First-principles data

As measured, Ba2LaO6Ru (P-1) has an ordered moment of 1.96 μB (powder, for Ru, neutron diffraction). When Ba₂LaO₆Ru (R3̄, rhombohedral) is calculated with mBJ, the largest single-site spin moment (m_max) is 2.116 μ_B.
When IrMgRhZr (P4̄2m, tetragonal) is calculated with MS-PBEl, the electronic density of states near the Fermi level (within about 0.4 eV) is 0.317 states/eV per atom.
When Nb2Co2SiGe (P-4m2) (+2.4% uniaxial strain along [001]) is calculated with DFT-LDA, the theoretical minimum vertical band gap is 1.129 eV.
When CuPdTi₄ (I422, tetragonal) is calculated with GGA-PBEsol, the E_f is -0.2 eV per atom.
When IrNi₅ (C2/m, monoclinic) is calculated with GGA-PBEsol, the electronic density of states near the Fermi level (within about 0.2 eV) is 1.753 states/eV per atom, the spin polarization near E_F is -31.54 % and the largest single-site spin moment (m_max) is 0.566 μ_B.
Experiment gives SO2 (Aea2) at ambient pressure a volume of 18.45 Å³/atom (143 K, diffraction). When sulfur dioxide (Aea2, orthorhombic) (P = 1 GPa) is calculated with PET-MAD-S 1.6+D3(BJ) (machine-learned potential), the average volume per atom is 16 A^3/atom.
We ran DFT-LDA on CaSiZn (P6̄m2, hexagonal) and found that its incompressibility is 62 GPa.
We ran HSE on Al₃GaLa₄ (C2/m, monoclinic) and found that its Debye temperature from elastic constants is 283.1 K.
When SeO2 (P212121) is calculated with r²SCAN+D3(BJ), the theoretical E_g is 3.8 eV.
When As₃Ga₄In₃P₄ (R3m, rhombohedral) is calculated with r²SCAN, the average volume per atom is 24 A^3/atom.
When CdMgS₂ (I4̄2d, tetragonal) is calculated with DFT-LDA (remark: doubtful: it includes the strain energy of another functional's geometry), the E_f is -1.1 eV per atom.
We ran r²SCAN+D3(BJ) on SSb₂SeTe (C2/m, monoclinic) (biaxially strained by -1% in the (100) plane) and found that its average volume per atom is 28 A^3/atom.